Crystal, Symmetry, Case, Functional, Remark, Result, measured
Ta2N2PCl, "Pc, #7", -, optB88-vdW, -, calculated band gap 0.00 eV, -
potassium lutetium sulfide (KLuS2), "R-3m, #166", -, WC, -, volume 24.0 Å³/atom, "volume = 24.61 Å³/atom (301 K, diffraction)"
Y4Pd4AlBi, "P4/m, #83", -, GGA-PBE, -, volume 22.4 Å³/atom, -
Mo6CoAg, "Pm-3, #200", +1.6% biaxial strain in the (001) plane, GGA-PBEsol, -, magnetic moment 0.17 μB/atom, -
TiMo3S8, P-6m2, -3% biaxial strain in the (0001) plane, PBE+D3(BJ), -, "energy relative to the unstrained cell 28.16 meV/atom; mean in-plane stress, positive in tension -8.785 GPa", -
MgZnO2, Pmc21, +2% uniaxial strain along [100], PET-MAD-S 1.6 (machine-learned potential), without LO-TO splitting, highest zone-center phonon 558 cm-1, -
NiAgCu2In2, P-6m2, at 4.5 GPa, GGA-PBEsol, -, density of states within about 0.2 eV of the Fermi level 0.317 states/eV per atom, -
germanium(IV) nitride (Ge3N4), "P31c, #159", +1.2% uniaxial strain along [0001], GGA-PBEsol, -, "energy relative to the unstrained cell 1.412 meV/atom; uniaxial stress, positive in tension 3.131 GPa", -
Th2P2SeS, P21/m, at 3 GPa, r²SCAN, -, lattice constant a 8.041 Å; lattice constant b 3.991 Å; lattice constant c 8.207 Å; density 8.033 g/cm³; mean distance to the nearest neighbour 2.838 Å; shortest distance from P to its first shell of neighbours 2.614 Å, -
Ba2BiSbO6, "R-3, #148", "+1.6% biaxial strain in the (10-10) plane, other dimensions held", LDA, -, calculated smallest direct gap 2.533 eV, -
Al8P7As, Pmm2, +1% uniaxial strain along [010], PBE0@PBE, -, calculated smallest direct gap 2.842 eV, -
zinc-blende aluminum arsenide, -, -, LDA, -, volume 22.2 Å³/atom, volume = 22.67 Å³/atom (diffraction)